First-principles data

Experiment gives CaZn2Sb2 (P-3m1) a volume of 25.50 Å³/atom (diffraction). According to CHGNet 0.3.0 (machine-learned potential), trigonal CaZn2Sb2 (P-3m1) has a volume per atom of 26.2 A^3/atom.